Computed values

PET-OMat-S+D3(BJ) (machine-learned potential) gives MgNa2Se2 [Ibam, orthorhombic] a volume per atom of 24.4 Å3/atom. In the lab, unstrained Se (P3221) shows a volume of 27.10 Å³/atom (diffraction). PBE+D4 gives trigonal selenium (-0.8% uniaxial deformation along [11-20]) a volume per atom of 24.2 Å3/atom.